{"formula": "rutile-type iridium(IV) oxide", "case": "under 9 GPa", "xc": "DFT-PBEsol", "density of states N(E) averaged over approximately EF ± 0.2 eV [states/eV per atom]": 0.454, "Voigt–Reuss–Hill shear modulus [GPa]": 95.47, "Young's modulus (Voigt–Reuss–Hill average) [GPa]": 262.1, "elastic stiffness coefficient c11 [GPa]": 364.0, "elastic stiffness coefficient c12 [GPa]": 332.7, "elastic stiffness coefficient c13 [GPa]": 259.9}
{"formula": "wurtzite InAs", "sg": "P63mc", "xc": "PET-OMAD-S (machine-learned potential)", "elastic stiffness coefficient c44 [GPa]": 21.58, "isotropic Poisson ratio (VRH)": 0.298, "empirical Vickers hardness estimate [GPa]": 3.675, "speed of sound (longitudinal, polycrystalline) [km/s]": 3.898, "S-wave velocity of the polycrystalline material [km/s]": 2.090, "Debye temperature from elastic wave velocities [K]": 228.1, "experimental value": "InAs (F-43m): Poisson's ratio = 0.282 (isotropic average of measured elastic constants), longitudinal speed of sound = 4.35 km/s, transverse speed of sound = 2.35 km/s; InAs (sphalerite, F-43m): Vickers hardness = 3.3 GPa, Debye temperature = 249 K (0 K)"}
{"formula": "AlBPSb", "sg": "P3m1", "xc": "PET-MAD-S 1.6 (machine-learned potential)", "remark": "without LO-TO splitting", "maximum zone-center phonon frequency (no LO-TO splitting) [cm-1]": 657}
{"formula": "rock-salt CaS", "sg": "Fm-3m", "case": "+2.4% uniaxial strain along [001], other dimensions held", "xc": "GW (G0W0@PBE)", "calculated lowest direct band-gap energy E_dir [eV]": 4.987, "experimental value": "unstrained CaS (Fm-3m): smallest direct gap = 5.3 eV"}
{"formula": "Al4As3Sb", "sg": "I-42m", "xc": "GFN1-xTB (tight binding)", "K0 [GPa]": 69}
{"formula": "MgZnSe₂", "sg": "R3m", "xc": "PET-OMAD-S (machine-learned potential)", "heat of formation [eV per atom]": -0.9}
{"formula": "NiCoSi₂", "sg": "P4/mmm", "xc": "DFT-PBEsol", "in-plane ρλ product [10⁻¹⁶ Ω m²]": 8.272, "ρλ along the c-axis [10⁻¹⁶ Ω m²]": 10.51}
{"formula": "Sr3PbTe4", "sg": "Pm-3m", "xc": "DFT-PBEsol", "S-wave velocity of the polycrystalline material [km/s]": 1.920, "Debye temperature from elastic wave velocities [K]": 193.1}
{"formula": "LiAg₃Br₄", "sg": "Pm-3m", "xc": "r2SCAN+D3(BJ)", "mean atomic volume [Å³ per atom]": 23}
{"formula": "LuRh3B", "sg": "Pm-3m", "xc": "PET-OMat-S (machine-learned potential)", "mean atomic volume [Å³ per atom]": 14, "experimental value": "volume = 14.16 Å³/atom (diffraction)"}
{"formula": "AuCuIn", "sg": "F-43m", "xc": "PET-MAD-S 1.6 (machine-learned potential)", "remark": "without LO-TO splitting", "maximum zone-center phonon frequency (no LO-TO splitting) [cm-1]": 150}
{"formula": "ScAlN₂", "sg": "R3m", "xc": "DFT-PBEsol", "K0 [GPa]": 166}
{"formula": "HfZrCN", "sg": "P4/mmm", "xc": "DFT-r2SCAN", "heat of formation [eV per atom]": -1.6}
{"formula": "B1 hafnium(IV) carbide", "case": "sheared by +4.5% between the [001] and [110] axes", "xc": "PW91", "calculated bandgap [eV]": 0.0}
{"formula": "C15 LaPt₂", "sg": "Fd-3m", "xc": "LDA+SOC", "calculated bandgap [eV]": 0.0, "experimental value": "band gap = 0 eV (a metal, no gap)"}
{"formula": "MgZn₂O₃", "sg": "I-4m2", "case": "uniaxial [001] strain of +1.5%", "xc": "PET-MAD-S 1.6 (machine-learned potential)", "E_strain [meV/atom]": 0.447, "axial stress under uniaxial loading (tensile positive) [GPa]": 0.849}
{"formula": "rock-salt BaS", "sg": "Fm-3m", "case": "+2.4% biaxial strain in the (001) plane", "xc": "PET-OMat-S+D3(BJ) (machine-learned potential)", "remark": "without LO-TO splitting", "maximum zone-center phonon frequency (no LO-TO splitting) [cm-1]": 161, "experimental value": "unstrained BaS (Fm-3m): highest zone-centre phonon = 150 cm⁻¹ (infrared reflection TO mode)"}
{"formula": "half-Heusler ScNiSb", "sg": "F-43m", "xc": "PET-OMAD-S (machine-learned potential)", "speed of sound (longitudinal, polycrystalline) [km/s]": 5.311, "S-wave velocity of the polycrystalline material [km/s]": 3.039, "Debye temperature from elastic wave velocities [K]": 381.3}
{"formula": "WC-type niobium(III) nitride", "case": "biaxially strained by +1% in the (11-20) plane", "xc": "PET-OMAD-S (machine-learned potential)", "E_strain [meV/atom]": 4.356, "mean in-plane normal stress in the tension-positive convention [GPa]": 6.356}
{"formula": "BaPbF₄", "sg": "P4/mmm", "xc": "vdW-DF", "mixing enthalpy with respect to Fm-3m PbF₂ and Fm-3m BaF₂ [meV/atom]": 4.832}
{"formula": "omega-phase titanium", "case": "uniaxial [1-100] strain of -1%", "xc": "DFT-PBEsol", "mean transverse normal strain [%]": 0.266}
{"formula": "sodium cuprate(III)", "sg": "C2/m", "xc": "DFT-HSE06", "calculated bandgap [eV]": 2.5}
{"formula": "CaGaGeH", "sg": "P3m1", "xc": "DFT-PBEsol", "Voigt–Reuss–Hill shear modulus [GPa]": 42.86, "Young's modulus (Voigt–Reuss–Hill average) [GPa]": 102.4, "elastic stiffness coefficient c11 [GPa]": 149.9, "elastic stiffness coefficient c12 [GPa]": 41.44, "elastic stiffness coefficient c13 [GPa]": 22.58}
{"formula": "L12 HfRh₃", "case": "biaxially strained by -1.2% in the (001) plane", "xc": "DFT-PBEsol", "ρ_calc [g/cm3]": 13.86, "average nearest-neighbor distance [Å]": 2.721, "distance from rhodium to the closest atom in its first coordination shell [Å]": 2.721, "maximum first-shell bond length around rhodium [Å]": 2.755, "strain perpendicular to the (001) plane [%]": 1.245}
{"formula": "LiPt", "sg": "P-6m2", "xc": "DFT-PBE", "mean atomic volume [Å³ per atom]": 14, "experimental value": "volume = 13.62 Å³/atom (diffraction)"}
{"formula": "HfTiC₂", "sg": "I4₁/amd", "xc": "PET-OMAD-S (machine-learned potential)", "heat of formation [eV per atom]": -0.9}
{"formula": "Heusler LuNi₂Sn", "sg": "Fm-3m", "xc": "DFT (LDA)", "density of states N(E) averaged over approximately EF ± 0.2 eV [states/eV per atom]": 0.619, "mean magnitude of the group velocity on the Fermi surface [10⁵ m/s]": 4.036}
{"formula": "rock-salt LiCl", "sg": "Fm-3m", "case": "+2.4% biaxial strain in the (001) plane", "xc": "DFT-PBEsol", "mean atomic volume [Å³ per atom]": 17, "experimental value": "unstrained LiCl (Fm-3m): volume = 17.00 Å³/atom (diffraction)"}
{"formula": "BeZnSeTe", "sg": "P3m1", "xc": "DFT-PBEsol", "hole conductivity effective mass (directional harmonic mean) [mₑ]": 0.322, "Voigt–Reuss–Hill shear modulus [GPa]": 33.82, "Young's modulus (Voigt–Reuss–Hill average) [GPa]": 85.97, "elastic stiffness coefficient c11 [GPa]": 109.8, "elastic stiffness coefficient c12 [GPa]": 41.70}
{"formula": "gray tin (elemental tin)", "case": "biaxially strained by +3% in the (001) plane", "xc": "MACE-MPA-0 (machine-learned potential)", "remark": "without LO-TO splitting", "maximum zone-center phonon frequency (no LO-TO splitting) [cm-1]": 158, "experimental value": "Sn (diamond cubic (alpha-Sn), Fd-3m): highest zone-centre phonon = 198 cm⁻¹ (film, 300 K, Raman spectroscopy)"}
{"formula": "SrGaGeH", "sg": "P3m1", "case": "biaxially strained by +2% in the (0001) plane", "xc": "DFT-PBEsol", "a [Å]": 4.282, "cell parameter along the c axis [Å]": 4.796, "ρ_calc [g/cm3]": 5.037, "average nearest-neighbor distance [Å]": 2.131, "distance from gallium to the closest atom in its first coordination shell [Å]": 1.743, "maximum first-shell bond length around gallium [Å]": 1.743}
{"formula": "B2 MgTl", "sg": "Pm-3m", "xc": "DFT (LDA)", "density of states N(E) averaged over approximately EF ± 0.2 eV [states/eV per atom]": 0.363, "mean magnitude of the group velocity on the Fermi surface [10⁵ m/s]": 13.70, "Voigt–Reuss–Hill shear modulus [GPa]": 5.97, "Young's modulus (Voigt–Reuss–Hill average) [GPa]": 17.14, "elastic stiffness coefficient c11 [GPa]": 48.35, "elastic stiffness coefficient c12 [GPa]": 42.14}